CrF2 (P21/c): theory against experiment

Volume
- calculated, rVV10: 13.31 Å³/atom
- calculated, OFR2: 12.94 Å³/atom
- calculated, BLYP: 14.54 Å³/atom
- calculated, DFT-LDA: 11.98 Å³/atom
- calculated, HSE06 hybrid DFT: 13.38 Å³/atom
- calculated, DFT (PBE): 13.78 Å³/atom
- calculated, B3LYP: 13.73 Å³/atom
- calculated, DFT (PBEsol): 12.96 Å³/atom
- calculated, PET-OMat-S (machine-learned potential): 13.79 Å³/atom
- calculated, r2SCAN+rVV10: 12.78 Å³/atom
- calculated, PBE+D3(BJ): 13.24 Å³/atom
- calculated, PBE0: 13.35 Å³/atom
- calculated, r2SCAN0: 12.85 Å³/atom
- calculated, r2SCAN meta-GGA: 13.03 Å³/atom
- expt.: 12.96 Å³/atom (diffraction)

Density
- calculated, r2SCAN meta-GGA: 3.82 g/cm³
- calculated, r2SCAN+rVV10: 3.9 g/cm³
- calculated, r2SCANh: 3.84 g/cm³
- calculated, HSE06+D3: 3.87 g/cm³
- calculated, DFT (PBEsol): 3.853 g/cm³
- calculated, PBE0: 3.73 g/cm³
- calculated, PBE+D3(BJ): 3.761 g/cm³
- calculated, r2SCAN+U+rVV10: 3.88 g/cm³
- calculated, r2SCAN+U: 3.81 g/cm³
- calculated, HSE06 hybrid DFT: 3.72 g/cm³
- expt.: 3.79 g/cm³ (monoclinic)

Cohesive energy
- calculated, r2SCAN meta-GGA: 4.45 eV/atom
- calculated, r2SCAN+rVV10: 4.55 eV/atom
- calculated, RPA, on the r2SCAN+U structure: 4.29 eV/atom
- expt.: 4.75 eV per atom (heats of formation)